DFT results

According to HSE12s, Al₃Pd₂Hf₃ in P6̄2m (uniaxial strain ε = -2% along [11̄00]) has a cell volume per atom of 18.2 Å^3/atom.

According to DFT-r2SCAN, Ir₂Nb₃Zr₃ in Pmm2 has a cell volume per atom of 18.3 Å^3/atom.

At the DFT-PBEsol level, Cu₂SrO₂ in I4₁/amd shows a cell volume per atom of 14.3 Å^3/atom.

At the PET-OMat-S (machine-learned potential) level, LiMgFeO3 in Imm2 shows a cell volume per atom of 9.4 Å^3/atom.

At the DFT-r2SCAN level, BaSrRhH5 in Imm2 (+2.4% uniaxial strain along [100]) shows a cell volume per atom of 15.2 Å^3/atom.

At the MS0 level, HfSc₂MgO₆ in R3 shows a cell volume per atom of 11.6 Å^3/atom.

At the DFT-HSE06 level, Ga₄Ta₂Sc in I4/mmm (-0.75% (001) biaxial strain) shows a cell volume per atom of 17.0 Å^3/atom.

At the MACE-MPA-0 (machine-learned potential) level, SnPbZnMgTe₄ in P2/m shows a cell volume per atom of 29.6 Å^3/atom.

At the DFT-r2SCAN level, TiHf₂SiO₈ in P2/m (pressurized to 3 GPa) shows a cell volume per atom of 10.6 Å^3/atom.

According to vdW-DF2, Cu₃La₃Sb₄ in I4̄3d has a cell volume per atom of 26.9 Å^3/atom.

At the PET-OMAD-S (machine-learned potential) level, Pd₂Ta₃ in I4/mmm (+1.5% (100) biaxial strain) shows a cell volume per atom of 16.6 Å^3/atom.

At the Buckingham (force field) level, anatase TiO2 in I41/amd (-1% biaxial strain in the (001) plane) shows a cell volume per atom of 11.2 Å^3/atom. Experiment gives unstrained TiO2 (I41/amd) a volume of 11.36 Å³/atom (diffraction).